{"formula": "CdZnSSe", "sg": "R3m", "measured": "Cd0.5Zn0.5S0.5Se0.5 (wurtzite, P63mc): band gap 2.43 eV (film, 300 K, optical transmission)", "xc": "DFT-HSE06", "calculated smallest direct gap [eV]": 1.647}
{"formula": "MgCsRbBrCl₃", "sg": "I4mm", "case": "ε_biax = +1% in the (001) plane", "xc": "PBEsol+D3(BJ)+SOC", "energy relative to the unstrained cell [meV/atom]": 0.944, "mean in-plane stress, positive in tension [GPa]": 0.520}
{"formula": "Al2PAs", "sg": "R3m", "xc": "DFT-PBEsol", "remark": "without LO-TO splitting", "highest zone-center phonon frequency [cm⁻¹]": 417}
{"formula": "InAl2P2Sb", "sg": "Cm", "xc": "DFT (LDA)", "transverse speed of sound in a polycrystal [km/s]": 3.004, "elastic Debye temperature [K]": 345.6}
{"formula": "Rh₂Cr", "sg": "C2/m", "xc": "DFT-PBEsol", "volume [Å³ per atom]": 12.9}
{"formula": "NbYb₆O₁₂", "sg": "R3̄", "xc": "DFT-r2SCAN", "lowest optical phonon at the zone centre (negative if imaginary) [cm⁻¹]": 97.11}
{"formula": "VTiSeTe₃", "sg": "P3m1", "xc": "DFT-r2SCAN", "net magnetic moment [μB per atom]": 0.17}
{"formula": "AgGeSeS₂", "sg": "C2/m", "case": "ε_biax = +3% in the (001) plane", "xc": "rVV10", "lowest optical phonon at the zone centre (negative if imaginary) [cm⁻¹]": 24.76}